Computed values

## BaGaGe (P6<sub>3</sub>/mmc, #194), Sr incorporated on the Ba sublattice (SrBa) (site 2 of 2), 1 out of 12
r2SCAN results
electronic DOS in a window of about ±0.4 eV centered on the Fermi energy: 0.410 states/eV per atom

## Na<sub>8</sub>Mo<sub>2</sub>N<sub>4</sub>SO<sub>3</sub> (P1, #1)
PBEsol+DMFT results
theoretical E<sub>g</sub>: 3.14 eV

## Y<sub>3</sub>Pd<sub>8</sub>Au (Cm, #8)
HSE06 results
remark: doubtful: this method may have relaxed the cell to another structure than the given one
electronic DOS in a window of about ±0.4 eV centered on the Fermi energy: 0.286 states/eV per atom

## Pd8AgGa2 (C2/m), (110) surface, 3.8 Å film
LDA results
electronic DOS in a window of about ±0.2 eV centered on the Fermi energy: 0.655 states/eV per atom

## fcc ruthenium monohydride, (110) face, slab thickness = 7.0 Å
PBEsol results
work function Φ: 4.45 eV

## Föppl-structure dilithium peroxide, Cr incorporated on the Li sublattice (CrLi) (site 1 of 2), 1 out of 36
LDA+U results
theoretical widest gap in the density of states around E<sub>F</sub>: 0.479 eV
theoretical E<sub>LUMO</sub> − E<sub>HOMO</sub>: 0.000 eV
measured: undoped LiO (P63/mmc): optical gap 3.0 eV (powder, 295 K, UV/Vis diffuse reflectance)

## ZrAsS (Immm, #71), (100) face, slab thickness = 5.4 Å
PBEsol results
E<sub>surf</sub>: 1.20 J m-2

## Pt<sub>2</sub>AgB (R3m, #160)
PET-MAD-S 1.6 (machine-learned potential) results
C11: 126.1 GPa
C12: 117.3 GPa
C13: 125.3 GPa
C33: 161.6 GPa
C44: 36.64 GPa

## Nb<sub>3</sub>MoN<sub>4</sub> (P-6m2, #187), C incorporated on the N sublattice (CN) (next to 6 Nb), 25% C substitution
PBEsol results
electronic DOS in a window of about ±0.4 eV centered on the Fermi energy: 0.331 states/eV per atom

## LaCoAl (Pbcm, #57), Ir incorporated on the Co sublattice (IrCo), 1 out of 8
MACE-MPA-0 (machine-learned potential) results
ΔE<sub>sub</sub>: -1.28 eV

## CoIn (P6/mmm, #191), (10-11) face, slab thickness = 10.4 Å
r2SCAN results
work function Φ: 4.04 eV

## SrCaCo<sub>4</sub>Ga<sub>2</sub>B<sub>2</sub> (C2, #5)
MACE-MPA-0 (machine-learned potential) results
formation enthalpy: -0.16 eV per atom